PBE0@PBE gives ordered Al0.75Ga0.25P (P-43m) a calculated electronic band gap of 2.96 eV. In the lab, bulk RuTi (B2, Pm-3m) shows a band gap of 0 eV (a metal, no gap). PBEsol gives the (110) surface of B2 RuTi (Pm-3m) (6.5 Å thick film) a calculated electronic band gap of 0.00 eV. PBE gives LaSc3Ge4Si4 (C222) a calculated electronic band gap of 0.00 eV. LDA gives SnOS (P213) a calculated electronic band gap of 0.18 eV. Experiment gives bulk Tl (P63/mmc) a band gap of 0 eV (a metal, no gap). PBEsol+SOC predicts that the (0001) surface of Tl (P63/mmc) (11.1 Å film) has a calculated electronic band gap of 0.00 eV. LDA gives the (001) surface of Nb3Au2 (I4/mmm) (22.7 Å thick film) a calculated electronic band gap of 0.00 eV. BLYP predicts that IrMn (P4/mmm) has a calculated electronic band gap of 0.00 eV. rev-vdW-DF2 gives a 2D sheet of Mn2P2S3Te3 (Cm) (1-layer) a calculated electronic band gap of 0.00 eV. Experiment gives Ga0.25Al0.75N (alloy, wurtzite, P63mc) a band gap of 5.25 eV (film, 300 K, deep-UV photoluminescence). PBE0@PBE gives the (100) surface of ordered Ga0.25Al0.75N (Pmn2_1) (7.8 Å thick film) a calculated electronic band gap of 4.46 eV. LDA predicts that a film, in (110) orientation, of PtFe (around 8 angstroms thick, outermost iron swapped out for manganese) has a calculated electronic band gap of 0.00 eV. HSE06+D3(BJ) gives the (010) surface of BiSbSTe2 (Cm) (8.4 Å thick film) a calculated electronic band gap of 0.99 eV. HSE06@PBE gives the (001) surface of AgTaS3 (Pnma) (12.3 Å film) a calculated electronic band gap of 1.43 eV. revPBE gives Pd2GaSb (Pmn2_1) a calculated electronic band gap of 0.00 eV. Experimentally, bulk ZrO2 (P21/c) has a band gap of 5.5 eV. SCAN gives the (001) surface of anatase-type zirconia (10.7 Å thick film) a calculated electronic band gap of 3.69 eV. Measurements on TiO2 (phase not stated) find a band gap of 3.2 eV (bulk). HSE06 predicts that TiO2 (titanium dioxide) (Pnma) has a calculated electronic band gap of 4.54 eV. PBE predicts that Sn2GeSiO8 (C2) has a calculated electronic band gap of 2.68 eV. Measurements on bulk InSb (sphalerite, F-43m) find a band gap of 0.18 eV (at Γ). WC predicts that the (010) surface of InSb (indium antimonide) (Pmmn) (9.1 Å thick film) has a calculated electronic band gap of 0.00 eV. PBE gives the (100) surface of MnSnGe (P4/nmm) (10.8 Å thick film) (remark: not the ground state) a calculated electronic band gap of 0.00 eV. HSE06 gives the (110) surface of YScInN3 (I4mm) (7.0 Å film) a calculated electronic band gap of 1.78 eV. Experiment gives bulk ZnS0.5Te0.5 (alloy) a band gap of 2.36 eV. HSE06@PBE gives the (11-20) surface of ordered ZnS0.5Te0.5 (P3m1) (4.0 Å thick film) a calculated electronic band gap of 3.88 eV. HSE06 predicts that the (11-20) surface of ordered SnS0.5Te0.5 (R-3m) (4.3 Å thick film) has a calculated electronic band gap of 1.63 eV. LDA predicts that Hf2Nb4B5 (C2) has a calculated electronic band gap of 0.00 eV. Experimentally, SiSe2 (phase not stated) has a band gap of 2.4 eV. HSE06@PBE predicts that SiSe2 (Ibam) has a calculated electronic band gap of 2.31 eV. In the lab, bulk MgO (rock-salt, Fm-3m) shows a band gap of 8.0 eV (approximate value). PBEsol predicts that the (11-20) surface of wurtzite magnesium oxide (5.0 Å thick film) has a calculated electronic band gap of 2.79 eV.